When Nb5RuCN5 (space group No. 156) is calculated with PET-OMat-S (machine-learned potential), the formation enthalpy is -0.65 eV atom⁻¹.
When InGaNSb (space group No. 160) is calculated with MN15-L, the density of electronic states g(E) within roughly 0.2 eV on either side of the Fermi level is 0.353 states/eV per atom.
When TlCdFI2 (space group No. 11) is calculated with vdW-DF3-opt1 (remark: doubtful), the m_e* is 0.55 m_0.
When Sc5P4As (space group No. 71) is calculated with r²SCAN, the density of electronic states g(E) within roughly 0.4 eV on either side of the Fermi level is 0.115 states/eV per atom and the maximum zone-centre phonon frequency ω_max of the modelled cell is 344.0 1/cm.
We ran r²SCAN on Ba3La4O9 (space group No. 155) and found that its lowest zone-center optical phonon frequency (negative if imaginary) is -31.53 1/cm, its orientationally averaged electronic relative permittivity ε_r,∞ is 3.971, its mean long-wavelength refractive index is 1.993 and its birefringence n_∥ − n_⊥ relative to the optic axis is -0.014.
When Ta2Ru3 (space group No. 139) is calculated with WC, the density of electronic states g(E) within roughly 0.2 eV on either side of the Fermi level is 0.698 states/eV per atom.
When CsKSeS (space group P3m1) is calculated with r²SCAN, the formation enthalpy is -1.12 eV atom⁻¹.
We ran HSE03+SOC on ZrTiTe4 (space group No. 10) (ε_[001] = -2%, uniaxial) (remark: doubtful) and found that its density of electronic states g(E) within roughly 0.2 eV on either side of the Fermi level is 0.237 states/eV per atom.
We ran HSE on Mo2Sn3Pb (space group Fmm2) (remark: without LO-TO splitting) and found that its top zone-centre optical mode is 224 1/cm.
When BaSrCu4O4 (space group No. 119) is calculated with GGA-PBEsol, the crystallographic density D_x is 5.913 g cm⁻³, the average nearest-neighbor distance is 1.965 Å, the cell parameter a is 5.561 Å, the mean interatomic distance between barium and its 6 nearest neighbouring atoms is 2.716 Å and the mean interatomic distance between strontium and its 6 nearest neighbouring atoms is 2.666 Å.
When Mo3P (space group Pm-3n) is calculated with GGA-PBEsol, the bulk elastic modulus is 271 GPa.
In experiments on Cs2LiYCl6 (Fm-3m), the volume is 28.82 Å³/atom (diffraction). We ran r²SCAN on elpasolite Cs2LiYCl6 (space group No. 225) and found that its average volume per atom is 28.7 Å³ per atom.
We ran r²SCAN+D3(BJ) on V2MoTe6 (space group C2/m) (-1.5% uniaxial strain along [010]) and found that its cell parameter a is 17.22 Å, its unit-cell parameter b is 3.497 Å, its c is 8.022 Å, its crystallographic density D_x is 7.159 g cm⁻³, its average nearest-neighbor distance is 2.619 Å and its minimum distance from Te to its nearest neighbors is 2.543 Å.
When CdHgSe2 (space group Cm) (-1.5% biaxial strain in the (001) plane) is calculated with r²SCAN, the lowest zone-center optical phonon frequency (negative if imaginary) is 17.38 1/cm.
We ran HSE12 on BiSb3In4O12 (space group No. 6) and found that its theoretical band-gap energy is 3.37 eV.
When CaIn2PbI3Br3 (space group No. 1) is calculated with GGA-PBEsol, the arithmetic mean of the Voigt and Reuss shear moduli is 4.82 GPa, the Young's modulus (Voigt–Reuss–Hill average) is 13.19 GPa, the maximum zone-centre phonon frequency ω_max of the modelled cell is 183.3 1/cm, the mixing energy relative to CaIn2PbBr6 and CaIn2PbI6 in the R3 structure is 4.266 meV/atom, the VRH Poisson's ratio is 0.368 and the longitudinal sound speed in the polycrystalline material is 2.215 km s⁻¹.